Relaxed structures from a DFT study of interstitial Pt in PbTiO3 (P4mm)

They can include metastable forms and reference structures, such as a clean host or a free molecule. Learned potentials proposed many of the starting structures, and made any amorphous part.

A periodic cell (O36Pb12PtTi12, charge +5, net moment 1 μB), relaxed in HSE06 with forces of up to 0.22 eV/Å left:
61
Lattice="7.6846 -3.8423 4.4826 3.8423 7.6846 -4.4826 -3.8423 7.6846 4.4826" pbc="T T T"
O 3.828 5.759 -2.92
O 5.762 5.675 -0.775
O 2.034 6.031 -0.652
Pt 5.783 7.683 -0.704
O 2.038 9.275 -0.626
O 1.885 1.972 -0.472
Pb 11.482 3.826 0.02
Pb 3.893 3.934 0.032
Pb 7.664 3.861 0.047
Pb 0.047 3.904 0.069
Pb 3.906 11.426 0.071
Pb -0.155 7.708 0.18
Pb 3.345 7.658 0.299
O 5.79 7.673 1.336
O 9.611 3.846 1.523
O 5.732 0.012 1.583
O 0.012 1.912 1.589
O 3.843 1.965 1.574
O 7.754 5.847 1.599
O 3.802 5.887 1.621
O 3.803 9.464 1.617
O 7.682 1.944 1.695
O 1.926 3.906 1.67
O 5.762 3.891 1.668
O 1.928 11.463 1.654
O 1.943 0.005 1.764
O -0.021 5.777 1.801
O 1.801 7.678 1.771
O -0.052 9.596 1.753
Ti 1.965 2.053 1.914
Ti 1.928 13.304 1.86
Ti 5.758 1.905 2.04
Ti 5.789 5.755 2.048
Ti 9.619 1.95 2.081
Ti 9.698 5.649 2.109
Ti 5.77 9.587 2.073
Ti 1.834 9.626 2.211
Ti 1.866 5.737 2.251
Ti -1.876 5.819 2.314
O 1.956 2.014 3.747
O 5.655 -1.65 3.819
O 5.65 1.708 3.803
O 5.795 5.864 3.757
O 5.777 9.443 3.778
O 1.906 9.668 3.922
O 1.948 5.691 3.961
O -1.934 5.785 4.046
Pb 0.064 7.702 4.535
Pb 3.862 3.84 4.648
Pb 7.565 7.632 4.554
Pb 3.885 7.678 4.594
Pb 4.376 0.027 4.768
O 3.904 1.805 6.139
O 0.004 5.718 6.064
O 1.929 3.785 6.208
O 3.831 5.769 6.23
O 5.756 7.703 6.244
O 5.872 -0.008 6.258
O 5.718 3.839 6.315
Ti 1.894 5.816 6.54
Ti 5.723 5.805 6.758

A periodic cell (O36Pb12PtTi12, charge +4), relaxed in HSE06:
61
Lattice="7.6846 -3.8423 4.4826 3.8423 7.6846 -4.4826 -3.8423 7.6846 4.4826" pbc="T T T"
O 3.831 5.748 -2.899
Ti 5.769 5.631 -2.583
O 5.757 5.677 -0.736
O 1.979 5.963 -0.656
Pt 5.767 7.682 -0.645
O 1.973 9.352 -0.638
O 1.891 1.962 -0.475
Pb 11.481 3.844 0.039
Pb 7.682 3.87 0.05
Pb 0.069 3.905 0.082
Pb 3.889 3.928 0.054
Pb 3.898 11.432 0.089
Pb 3.321 7.666 0.197
O 5.788 7.677 1.376
O 5.734 0.007 1.628
O 0.007 1.93 1.607
O 3.834 1.954 1.604
O 9.627 3.837 1.551
O 5.759 3.881 1.639
O 7.742 5.801 1.606
O 3.798 5.85 1.63
O 3.801 9.504 1.632
O 7.69 1.941 1.662
O 1.917 3.891 1.681
O 1.828 7.68 1.718
O 1.922 11.478 1.673
O 1.92 0.004 1.797
O -0.02 5.774 1.782
O -0.041 9.596 1.756
Ti 1.952 2.036 1.944
Ti 5.777 1.927 2.038
Ti 5.787 5.759 2.042
Ti 9.611 1.934 2.077
Ti 9.647 5.669 2.099
Ti 5.774 9.589 2.077
Ti 1.884 5.74 2.232
Ti 1.862 9.628 2.203
Ti -1.894 5.819 2.298
Ti -1.944 9.637 2.269
O 5.719 -1.759 3.828
O 5.725 1.821 3.798
O 1.936 2.011 3.78
O 5.793 5.858 3.753
O 5.779 9.446 3.785
O 1.941 5.72 3.945
O 1.911 9.636 3.918
O -1.932 5.777 4.032
Pb 4.396 0.053 4.626
Pb 7.517 3.857 4.643
Pb 7.583 7.626 4.557
Pb 0.07 7.692 4.566
Pb 3.883 7.668 4.592
Pb 3.868 3.834 4.652
O -0.003 5.729 6.093
O 5.833 0.004 6.197
O 3.899 1.856 6.158
O 1.921 3.798 6.185
O 3.844 5.759 6.213
O 5.754 7.688 6.221
O 5.735 3.848 6.299
Ti 1.919 5.787 6.558

A periodic cell (O36Pb12PtTi12, charge +3, net moment 1 μB), relaxed in HSE06 with forces of up to 0.18 eV/Å left:
61
Lattice="7.6846 -3.8423 4.4826 3.8423 7.6846 -4.4826 -3.8423 7.6846 4.4826" pbc="T T T"
O 3.822 5.742 -2.867
Ti 5.758 5.628 -2.588
O 5.765 5.67 -0.751
O 1.876 5.837 -0.651
Pt 5.773 7.682 -0.701
O 1.888 9.474 -0.616
O 1.881 1.978 -0.476
Pb 7.705 3.884 0.042
Pb 0.088 3.927 0.095
Pb 3.885 3.928 0.057
Pb 11.453 3.863 0.074
Pb 3.293 7.665 0.149
Pb 3.887 11.428 0.091
O 5.783 7.68 1.345
O 0.008 1.912 1.635
O 7.691 1.937 1.608
O 3.842 1.968 1.604
O 9.621 3.834 1.616
O 5.776 3.898 1.608
O 7.743 5.801 1.598
O 1.94 0.002 1.745
O 5.738 0.005 1.659
O 1.899 3.891 1.673
O 3.791 5.817 1.664
O 3.794 9.536 1.665
O 1.911 11.478 1.667
O -0.021 5.774 1.782
O 1.813 7.683 1.787
O -0.047 9.618 1.767
Ti 1.938 2.036 1.942
Ti 5.79 1.952 2.017
Ti 5.783 5.777 2.023
Ti 9.592 1.916 2.085
Ti 9.615 5.71 2.13
Ti 5.773 9.573 2.063
Ti 1.898 5.752 2.245
Ti 1.878 9.618 2.216
Ti -1.902 5.801 2.314
Ti -1.939 9.631 2.267
O 5.806 5.863 3.737
O 5.769 -1.872 3.81
O 5.797 1.928 3.771
O 1.949 2.018 3.768
O 5.778 9.447 3.771
O 1.911 9.652 3.933
O 1.942 5.71 3.961
O -1.933 5.767 4.047
Pb 4.44 0.06 4.58
Pb 3.877 3.821 4.644
Pb 7.592 7.61 4.557
Pb 0.078 7.687 4.587
Pb 3.885 7.661 4.583
Pb 7.509 3.847 4.661
O 0.004 5.714 6.095
O 3.914 1.87 6.167
O 1.936 3.783 6.157
O 3.855 5.747 6.184
O 5.732 7.676 6.196
O 5.851 0.008 6.26
O 5.749 3.851 6.3
Ti 1.934 5.76 6.546

A periodic cell (O36Pb12PtTi12, charge +2), relaxed in HSE06 with forces of up to 0.14 eV/Å left:
61
Lattice="7.6846 -3.8423 4.4826 3.8423 7.6846 -4.4826 -3.8423 7.6846 4.4826" pbc="T T T"
O 3.839 5.677 -2.654
Pt 3.841 7.674 -2.642
Ti 5.833 5.682 -2.288
O 1.883 1.906 -0.691
O 1.831 5.66 -0.571
O 5.853 5.663 -0.572
O 1.836 9.681 -0.55
Pb 0.006 3.822 0.103
Pb 7.671 3.84 0.101
Pb 3.855 3.858 0.145
Pb 0.011 7.677 0.125
Pb 7.672 7.682 0.105
Pb 3.837 11.509 0.098
Pb -0.004 11.567 0.068
Pb 3.816 7.652 0.305
O 5.748 0.021 1.622
O 3.842 1.935 1.713
O 7.677 1.896 1.672
O 5.777 3.836 1.716
O 0.005 5.738 1.698
O 7.685 5.761 1.698
O 1.898 7.682 1.742
O 5.776 7.668 1.697
O 0.004 9.629 1.677
O 3.831 9.61 1.697
O 1.936 11.531 1.681
O 1.997 0.005 1.823
O 0.001 1.985 1.838
O 1.922 3.841 1.751
O 9.527 3.839 1.837
O 3.838 5.747 1.755
Ti 5.748 9.592 2.065
Ti 9.52 1.843 2.198
Ti 5.771 1.921 2.153
Ti 1.997 1.998 2.24
Ti 5.775 5.74 2.177
Ti 1.895 5.762 2.195
Ti 9.52 5.831 2.22
Ti 1.895 9.623 2.151
O 5.818 -1.96 3.762
O -1.971 5.809 3.817
O 5.841 9.682 3.793
O 5.806 1.877 3.875
O 1.887 5.781 3.92
O 5.815 5.77 3.9
O 1.899 9.654 3.874
O 1.982 1.959 3.958
Pb 3.864 3.857 4.513
Pb -0.037 7.722 4.555
Pb 3.813 7.694 4.553
O 3.857 1.938 6.123
O 5.755 3.844 6.142
O 1.948 3.851 6.115
O -0.011 5.759 6.131
O 3.845 5.757 6.103
O 5.743 7.697 6.121
O 5.745 -0.013 6.169
Ti 1.89 5.816 6.513
Ti 5.804 5.803 6.543
Ti 5.795 1.9 6.574
Pb 3.81 3.885 8.082

A periodic cell (O36Pb12PtTi12, charge +5, net moment 1 μB), relaxed in DD-RSH-CAM with forces of up to 0.12 eV/Å left:
61
Lattice="7.6846 -3.8423 4.4826 3.8423 7.6846 -4.4826 -3.8423 7.6846 4.4826" pbc="T T T"
O 3.825 5.759 -2.921
O 5.763 5.689 -0.796
O 2.052 6.047 -0.659
Pt 5.782 7.677 -0.706
O 2.057 9.257 -0.637
O 1.883 1.982 -0.472
Pb 11.483 3.821 0.035
Pb 3.902 3.929 0.046
Pb 0.051 3.903 0.086
Pb 7.662 3.853 0.064
Pb 3.913 11.432 0.085
Pb -0.166 7.713 0.209
Pb 3.348 7.66 0.3
O 5.795 7.673 1.325
O 9.617 3.844 1.526
O 5.73 0.011 1.578
O 0.01 1.919 1.585
O 3.844 1.965 1.571
O 3.801 5.897 1.614
O 7.762 5.851 1.593
O 3.804 9.455 1.61
O 7.682 1.945 1.697
O 1.924 3.904 1.673
O 5.763 3.894 1.661
O 1.931 11.465 1.656
O 1.938 0.005 1.773
O -0.025 5.778 1.812
O 1.806 7.68 1.76
O -0.056 9.591 1.762
Ti 1.968 2.05 1.907
Ti 1.93 13.304 1.859
Ti 5.755 1.902 2.045
Ti 5.793 5.759 2.041
Ti 9.616 1.955 2.091
Ti 9.703 5.642 2.111
Ti 5.772 9.583 2.063
Ti 1.865 5.734 2.247
Ti 1.834 9.634 2.207
Ti -1.876 5.819 2.324
O 1.954 1.993 3.723
O 5.797 5.872 3.735
O 5.64 -1.635 3.806
O 5.631 1.69 3.79
O 5.783 9.437 3.757
O 1.949 5.698 3.947
O 1.905 9.665 3.908
O -1.94 5.779 4.047
Pb 0.064 7.703 4.546
Pb 7.554 7.631 4.575
Pb 3.888 7.681 4.614
Pb 3.859 3.848 4.671
Pb 4.37 0.026 4.763
O 3.91 1.797 6.138
O 0.006 5.72 6.061
O 1.93 3.78 6.194
O 3.829 5.773 6.237
O 5.864 -0.009 6.252
O 5.715 3.838 6.33
O 5.758 7.704 6.25
Ti 1.89 5.818 6.544
Ti 5.717 5.806 6.767

A periodic cell (O36Pb12PtTi12, charge +4), relaxed in DD-RSH-CAM with forces of up to 0.11 eV/Å left:
61
Lattice="7.6846 -3.8423 4.4826 3.8423 7.6846 -4.4826 -3.8423 7.6846 4.4826" pbc="T T T"
Pb 3.797 7.682 -4.43
O 3.83 5.747 -2.9
Ti 5.768 5.629 -2.586
O 5.755 5.684 -0.755
O 1.992 5.978 -0.666
O 1.988 9.335 -0.653
Pt 5.765 7.679 -0.641
O 1.887 1.97 -0.478
Pb 0.068 3.905 0.101
Pb 3.894 3.926 0.07
Pb 7.68 3.867 0.067
Pb 3.901 11.434 0.104
Pb 3.321 7.666 0.2
O 5.79 7.677 1.377
O 5.733 0.006 1.622
O 0.006 1.932 1.601
O 3.833 1.955 1.6
O 9.632 3.835 1.551
O 5.76 3.881 1.633
O 7.746 5.796 1.605
O 3.798 5.852 1.624
O 3.801 9.502 1.626
O 7.691 1.941 1.665
O 1.913 3.892 1.683
O 1.833 7.682 1.71
O 1.921 11.477 1.676
O 1.918 0.004 1.81
O -0.023 5.777 1.788
O -0.044 9.593 1.762
Ti 1.951 2.037 1.939
Ti 5.775 1.926 2.038
Ti 5.79 5.76 2.036
Ti 9.611 1.938 2.082
Ti 9.648 5.666 2.098
Ti 5.775 9.586 2.071
Ti 1.885 5.739 2.227
Ti 1.862 9.631 2.2
Ti -1.896 5.817 2.304
Ti -1.946 9.638 2.277
O 5.797 5.863 3.734
O 5.711 -1.752 3.813
O 5.715 1.809 3.781
O 1.933 2.001 3.759
O 5.781 9.443 3.767
O 1.942 5.726 3.93
O 1.91 9.632 3.905
O -1.936 5.772 4.029
Pb 4.398 0.054 4.628
Pb 7.572 7.627 4.574
Pb 0.075 7.691 4.577
Pb 3.887 7.669 4.609
Pb 3.867 3.838 4.673
Pb 7.513 3.86 4.666
O -0.004 5.728 6.089
O 5.827 0.003 6.194
O 3.903 1.86 6.16
O 1.923 3.797 6.176
O 3.844 5.761 6.218
O 5.756 7.69 6.226
O 5.736 3.848 6.311
Ti 1.916 5.788 6.558

A periodic cell (O36Pb12PtTi12, charge +3, net moment 1 μB), relaxed in DD-RSH-CAM with forces of up to 0.24 eV/Å left:
61
Lattice="7.6846 -3.8423 4.4826 3.8423 7.6846 -4.4826 -3.8423 7.6846 4.4826" pbc="T T T"
Pb 3.766 7.705 -4.394
O 3.821 5.741 -2.871
O 5.765 5.676 -0.774
O 1.884 5.845 -0.664
Pt 5.77 7.68 -0.698
O 1.899 9.462 -0.63
O 1.877 1.986 -0.48
Pb 0.089 3.932 0.109
Pb 3.892 3.93 0.071
Pb 7.704 3.884 0.059
Pb 3.89 11.426 0.107
Pb 3.294 7.666 0.156
O 5.787 7.68 1.35
O 0.008 1.917 1.628
O 7.692 1.937 1.611
O 3.84 1.97 1.597
O 9.626 3.834 1.614
O 5.777 3.898 1.602
O 7.747 5.796 1.599
O 5.737 0.005 1.65
O 1.896 3.893 1.673
O 3.791 5.815 1.663
O 3.794 9.537 1.665
O 1.909 11.476 1.668
O 1.938 0.002 1.756
O -0.023 5.776 1.789
O 1.82 7.683 1.779
O -0.05 9.613 1.772
Ti 1.938 2.039 1.934
Ti 1.915 13.309 1.887
Ti 5.789 1.951 2.014
Ti 5.786 5.779 2.02
Ti 9.592 1.918 2.086
Ti 9.617 5.707 2.129
Ti 5.773 9.569 2.061
Ti 1.899 5.751 2.243
Ti 1.877 9.621 2.214
Ti -1.903 5.8 2.321
Ti -1.941 9.633 2.274
O 1.948 2.009 3.744
O 5.81 5.866 3.72
O 5.759 -1.867 3.793
O 5.788 1.92 3.752
O 5.779 9.443 3.756
O 1.943 5.713 3.948
O 1.91 9.649 3.92
O -1.934 5.762 4.045
Pb 4.441 0.062 4.589
Pb 7.582 7.607 4.572
Pb 0.081 7.686 4.601
Pb 3.889 7.662 4.599
Pb 3.875 3.822 4.666
Pb 7.504 3.847 4.682
O 0.003 5.713 6.089
O 3.917 1.875 6.173
O 1.937 3.781 6.151
O 3.855 5.747 6.191
O 5.734 7.675 6.201
O 5.845 0.01 6.259
O 5.75 3.851 6.311
Ti 1.931 5.761 6.544

A periodic cell (O36Pb12PtTi12, charge +2), relaxed in DD-RSH-CAM with forces of up to 0.27 eV/Å left:
61
Lattice="7.6846 -3.8423 4.4826 3.8423 7.6846 -4.4826 -3.8423 7.6846 4.4826" pbc="T T T"
O 3.84 5.678 -2.649
Pt 3.841 7.677 -2.614
Ti 5.834 5.681 -2.284
O 1.881 1.902 -0.715
O 1.829 5.652 -0.58
O 5.856 5.658 -0.579
O 1.833 9.688 -0.559
Pb 0.011 3.822 0.112
Pb 7.67 3.842 0.114
Pb 0.01 7.679 0.133
Pb 7.674 7.682 0.119
Pb 3.837 11.509 0.111
Pb 0.003 11.568 0.078
Pb 3.859 3.854 0.164
Pb 3.811 7.648 0.33
O 5.745 0.021 1.62
O 3.84 1.933 1.719
O 7.676 1.898 1.677
O 5.777 3.837 1.715
O 0.007 5.738 1.693
O 7.685 5.762 1.702
O 1.896 7.68 1.744
O 5.774 7.668 1.695
O 0.005 9.629 1.673
O 3.83 9.607 1.693
O 1.935 11.532 1.685
O 1.998 0.005 1.829
O 0.002 1.989 1.847
O 1.924 3.84 1.756
O 9.526 3.841 1.846
O 3.838 5.746 1.759
Ti 5.77 1.919 2.15
Ti 1.895 9.624 2.148
Ti 5.751 9.596 2.058
Ti 9.518 1.843 2.201
Ti 1.996 1.997 2.245
Ti 5.778 5.742 2.178
Ti 1.893 5.759 2.196
Ti 9.52 5.835 2.223
O 5.82 -1.962 3.741
O -1.969 5.81 3.793
O 5.84 9.679 3.772
O 5.805 1.874 3.859
O 1.885 5.786 3.909
O 5.813 5.774 3.887
O 1.9 9.649 3.858
O 1.984 1.959 3.951
Pb 3.864 3.855 4.534
Pb -0.04 7.724 4.571
Pb 3.811 7.695 4.576
O 3.857 1.933 6.116
O 5.761 3.845 6.134
O 1.941 3.851 6.107
O -0.013 5.761 6.132
O 3.844 5.762 6.095
O 5.747 7.699 6.124
O 5.747 -0.012 6.168
Ti 1.891 5.812 6.507
Ti 5.802 5.803 6.534
Ti 5.794 1.901 6.563
Pb 3.806 3.884 8.073

A periodic cell (O36Pb12PtTi12, charge +3, atomic moments summing to 0.9 μB), relaxed in r2SCAN with forces of up to 0.11 eV/Å left:
61
Lattice="7.6846 -3.8423 4.4826 3.8423 7.6846 -4.4826 -3.8423 7.6846 4.4826" pbc="T T T"
O 3.82 5.742 -2.861
Ti 5.763 5.639 -2.594
O 5.767 5.658 -0.722
Pt 5.781 7.686 -0.708
O 1.866 5.829 -0.627
O 1.88 9.492 -0.586
O 1.878 1.971 -0.445
Pb 3.88 3.936 0.024
Pb 7.707 3.888 0.007
Pb 11.442 3.859 0.041
Pb 0.097 3.933 0.061
Pb 3.278 7.669 0.118
Pb 3.879 11.422 0.052
O 5.782 7.685 1.346
O 0.001 1.913 1.635
O 7.696 1.939 1.596
O 3.845 1.968 1.601
O 9.618 3.837 1.627
O 5.777 3.903 1.605
O 7.735 5.807 1.593
O 1.937 0.001 1.723
O 5.738 0.008 1.664
O 1.903 3.9 1.666
O 3.794 5.819 1.669
O 3.799 9.536 1.673
O 1.912 11.471 1.664
O -0.021 5.778 1.776
O 1.806 7.685 1.801
O -0.046 9.618 1.777
Ti 1.929 2.032 1.918
Ti 5.788 1.956 1.985
Ti 5.776 5.782 2.014
Ti 9.591 1.917 2.069
Ti 9.605 5.723 2.12
Ti 5.777 9.575 2.059
Ti 1.893 5.757 2.243
Ti 1.88 9.619 2.22
Ti -1.908 5.798 2.3
Ti -1.936 9.627 2.261
O 5.778 -1.881 3.827
O 5.802 1.948 3.785
O 1.946 2.036 3.783
O 5.801 5.856 3.768
O 5.787 9.452 3.807
O 1.936 5.712 3.997
O 1.915 9.66 3.975
O -1.938 5.768 4.067
Pb 4.46 0.057 4.518
Pb 7.599 7.615 4.531
Pb 0.077 7.684 4.55
Pb 3.893 7.654 4.547
Pb 3.878 3.815 4.593
Pb 7.5 3.851 4.622
O 0.003 5.718 6.097
O 3.907 1.873 6.157
O 1.93 3.785 6.156
O 3.858 5.748 6.172
O 5.729 7.671 6.2
O 5.852 0.015 6.261
O 5.742 3.853 6.287
Ti 1.94 5.752 6.52
